Computed values

Compound  Symmetry  Case  Functional  Atomic volume [Å³ per atom]  measured
MgZn₂O₃  P3m1, #156  -  PET-OMat-S (machine-learned potential)  12.3  -
Al₄AsP₃  P4̄3m, #215  -  DFT (PBE)  21.5  -
Ga₂InBAs₄  Pm, #6  -  SevenNet-l3i5 (machine-learned potential)  22.4  -
SnHgSeTe  Pmm2, #25  -  r2SCAN meta-GGA  29.1  -
Ga₂Al₂SiO₈  C2/m, #12  -  MACE-MPA-0 (machine-learned potential)  10.5  -
Li₅TaO₅  C2/m, #12  -  PET-MAD-S 1.6 (machine-learned potential)  9.7  -
silver(I) fluoride  Pm3̄m, #221  (001) biaxial strain, ε = +1%  DFT-LDA  12.5  unstrained AgF (Fm-3m): volume = 14.89 Å³/atom (diffraction)
Co₆PAs₃  Cmc2₁, #36  -  DFT (PBE)  12.3  -
SnGeSi2O8  Immm  -2% uniaxial strain along [100]  r2SCAN meta-GGA  9.2  -
smithsonite (zinc carbonate)  R3̄c, #167  (0001) biaxial strain, ε = +1%  DFT (PBEsol)  9.4  unstrained ZnCO3 (R-3c): volume = 9.39 Å³/atom (diffraction)
MgSn₃Zn₂O₆  Pm, #6  (001) biaxial strain, ε = -1.5%  PBE+D3(BJ)  15.4  -
Rb₂Fe₃Ge₅O₁₄  P1̄, #2  -  PBE+U  14.3  -
InPbSi  P6₃/mmc, #194  pressure: 1.5 GPa  DFT-LDA  22.5  -
CaSnHf2O6  P4/mmm  at 2 GPa  DFT (PBEsol)  13.6  -
wurtzite HgSe  P63mc  -  rVV10  31.1  HgSe (F-43m): volume = 28.07 Å³/atom (diffraction)
SiO2  P6222  +1% uniaxial strain along [0001]  WC  13.7  unstrained SiO2 (P6222): volume = 13.23 Å³/atom (diffraction)